DFT results

With DFT (PBE), we obtain for Cs₄PtCrSe₄ (Pmmn) a net magnetic moment μ of 0.00 μ_B/atom.
With DFT-LDA, we obtain for Ti₆TlPbN (P3m1) a cell volume per atom of 15.6 Å^3/atom.
With DFT (r2SCAN), we obtain for Tb₃BiO₆ (R3) (remark: 4f levels left out) a calculated E_gap of 3.70 eV.
Calculations on LiC₂N₃ (Cmc2₁) with DFT (r2SCAN) yield a bulk modulus of 317 GPa.
With DFT (PBE), we obtain for Cs2NaBi3 (P63/mmc) a net magnetic moment μ of 0.00 μ_B/atom.
With DFT (r2SCAN), we obtain for Cu₄V₂O₉ (P1) an E_form of -1.50 eV atom⁻¹.
With DFT (PBE), we obtain for Ca₆Cu₂Sn₇ (C2/m) a cell volume per atom of 27.2 Å^3/atom. As measured, it has a volume of 26.78 Å³/atom (293 K, diffraction).
Calculations on chlorine trifluoride (ClF₃) (P1) with r²SCAN+rVV10 yield an E_form of -0.69 eV atom⁻¹.
With r²SCAN+rVV10, we obtain for zirconium trichloride (ZrCl₃) (Pnna) a crystallographic density Dx of 3.42 g/cc, an energy above the convex hull of competing phases of 38 meV/atom and an atomization energy per atom of 4.56 eV atom⁻¹. In experiments on ZrCl3 (phase not stated), the density is 3 g/cm³ (291 K).
Calculations on KSrIr₄Ge₄ (P4/mmm) with DFT (r2SCAN) yield a calculated E_gap of 0.00 eV.
With HSEsol, we obtain for SrAg₂SnSe₄ (I4̄2m) (spin-restricted) a cell volume per atom of 26.1 Å^3/atom.
With hybrid DFT (HSE06), we obtain for Au₂AsS₂ (C2/m) a calculated smallest valence-to-conduction band separation at the same k-point of 2.24 eV.